Calculations on MgSnS3 (space group R-3) with HSE06+D3(BJ) yield a cell volume per atom of 20.1 A^3/atom.
With DFT (LDA), we obtain for orthorhombic S (space group No. 20) (-1.5% biaxial strain in the (001) plane) a cell volume per atom of 21.5 A^3/atom. When unstrained S (Fddd) is measured, the volume is 25.32 Å³/atom (diffraction).
Calculations on cubic perovskite BaPbO₃ with DFT (LDA) yield a cell volume per atom of 15.6 A^3/atom. In experiments on BaPbO3 (C2/m), the volume is 15.47 Å³/atom (diffraction).
Calculations on rhombohedral MgSiF₆ (space group No. 148) with SevenNet-0 (machine-learned potential) yield a cell volume per atom of 11.9 A^3/atom.
With PET-OMAD-S (machine-learned potential), we obtain for tetragonal BiTeO (space group No. 139) a cell volume per atom of 23.3 A^3/atom.
With DFT-r2SCAN, we obtain for tetragonal YGaAl₂N₄ (space group No. 111) a cell volume per atom of 12.5 A^3/atom.
With DFT (LDA), we obtain for chalcopyrite BeGeN₂ (-0.8% biaxial strain in the (100) plane) a cell volume per atom of 9.0 A^3/atom.
Calculations on orthorhombic NbCr₂Si (space group No. 40) with PET-OMat-S (machine-learned potential) yield a cell volume per atom of 13.4 A^3/atom.